First-principles data

Zn12Cr in Im-3, #204, in the CrAl12 lattice by HSE -> average DOS within approximately ±0.4 eV of the Fermi level 0.306 states/eV per atom, degree of spin polarisation around EF 3.73 %, maximum local spin moment 3.891 μB
TiMgCl6 in R-3, #148 by r²SCAN -> V/N 22.7 Å^3/atom
perovskite cadmium titanate in Pnma, #62, under uniaxial strain of -0.8% in the [001] direction by HSE -> theoretical smallest direct gap 3.705 eV, median energy of optical transitions 6.953 eV [experiment: unstrained CdTiO3 (Pnma): band gap 2.8 eV (powder, diffuse reflectance)]
Sc4SbTe4 in C2/m, #12 by GGA-PBEsol -> average DOS within approximately ±0.2 eV of the Fermi level 0.302 states/eV per atom
BSeS in P-1, #2 by DFT-LDA (remark: doubtful: it includes the strain energy of another functional's geometry) -> ΔEf -0.17 eV per atom
MnInOSe in P4/nmm, #129 by r2SCAN+rVV10 -> average DOS within approximately ±0.2 eV of the Fermi level 0.565 states/eV per atom, degree of spin polarisation around EF 67.73 %, maximum local spin moment 4.083 μB
AgNCO in R3m by HSE -> theoretical smallest direct gap 3.395 eV
TaPt in Pm-3m by GGA-PBEsol (remark: without LO-TO splitting) -> maximum zone-center phonon frequency (no LO-TO splitting) 39 cm⁻¹
VHfS4 in C2/m, #12 by r2SCAN+D3(BJ) -> ρ_calc 4.974 g/cm^3, mean nearest-neighbour distance 2.420 Å, a-axis lattice constant 12.98 Å, b-axis lattice constant 3.457 Å, cell length c 5.985 Å, angle β between the conventional lattice vectors a and c 117.2 deg
GaCd5Mn2 in Pbam, #55 by r²SCAN -> average DOS within approximately ±0.4 eV of the Fermi level 0.450 states/eV per atom, degree of spin polarisation around EF -31.48 %, maximum local spin moment 4.124 μB
NiMn7 in Pmmm, #47 by MACE-MPA-0 (machine-learned potential) -> V/N 11.4 Å^3/atom
In2PdNi in Pmm2, #25, (001) plane strained biaxially by +1% by r²SCAN -> V/N 16.5 Å^3/atom
Zn2Au5Mg in I4/mmm, #139 by PET-MAD-S 1.6 (machine-learned potential) (remark: without LO-TO splitting) -> maximum zone-center phonon frequency (no LO-TO splitting) 215 cm⁻¹
Ti2ScB6 in P6/mmm, #191 by r²SCAN -> K0 236 GPa
ZnPt4Ta2Mg in R-3m, #166 by HSE -> theoretical VBM–CBM gap 0.00 eV
LaCsSTe in R3m, #160 by GGA-PBEsol -> ΔEf -1.67 eV per atom